Crystal & Symmetry & System & experiment & Theory & V/N [Å3/atom] \\
\hline
hexagonal WMoS$_4$ & P$\bar{6}$m2, No. 187 & - & - & r²SCAN+D3(BJ) & 18 \\
hexagonal NiHf$_5$Sb$_3$ & P6$_3$/mcm, No. 193 & - & - & PBE & 20 \\
stannite-type SnFeCu$_2$Se$_4$ & - & - & - & SevenNet-l3i5 (machine-learned potential) & 23 \\
Ni & Fm-3m & - & volume = 10.94 Å³/atom (diffraction) & SevenNet-0 (machine-learned potential) & 11 \\
monoclinic ZnMgO$_2$ & Cm, No. 8 & Cm site ordering, fraction of unlike pairs = 56% & - & PBE & 12 \\
IrPt2NiSi4 & Pm & +0.5% biaxial strain in the (010) plane & - & PBEsol & 14 \\
trigonal SnInAu & P3m1, No. 156 & - & - & PBE & 25 \\
tetragonal NbZrHfN$_3$ & I4mm, No. 107 & -0.8% biaxial strain parallel to (001) & - & PET-MAD-S 1.6 (machine-learned potential) & 11 \\
orthorhombic AlGaP$_2$ & Pmc2$_1$, No. 26 & under uniaxial strain of +1.2% in the [001] direction & - & GFN1-xTB (tight binding) & 22 \\
tetragonal InMg$_2$SbO$_2$ & I4/mmm, No. 139 & pressure: 4 GPa & - & PBE & 16 \\
orthorhombic Ti$_3$TaSi$_3$Ge & Pmm2, No. 25 & - & - & PBEsol & 15 \\
tetragonal Co$_2$B & I4/mcm, No. 140 & -1.5% biaxial strain parallel to (001) & unstrained Co2B (I4/mcm): volume = 8.85 Å³/atom (diffraction) & PBE & 9 \\